First-principles data

| Compound | Space group | Case | measured | Method | Result |
|---|---|---|---|---|---|
| ordered Ga0.75Al0.25N(0 1 0) | #8 | film thickness 6.3 Å | Ga0.75Al0.25N (alloy, P63mc): band gap = 3.95 eV (film, 106 nm, 300 K, spectroscopic ellipsometry) | HSE06@PBE | theoretical lowest direct bandgap 3.425 eV |
| FeB-type YNi | Pnma | - | - | DFT (PBEsol) | DOS within ~0.4 eV of E_F 0.735 states/eV per atom |
| Mg2GeSiO6 | #146 | neutral oxygen vacancy (V_O) (site 1 of 2), 40-atom host supercell | - | DFT (PBE) | mean outward relaxation of the nearest neighbours around the defect -0.004 angstrom; largest displacement of a host atom 0.243 angstrom |
| InGaAsBi(11-20) | #160 | film thickness 13.2 Å | - | PBE0 | theoretical lowest direct bandgap 1.274 eV |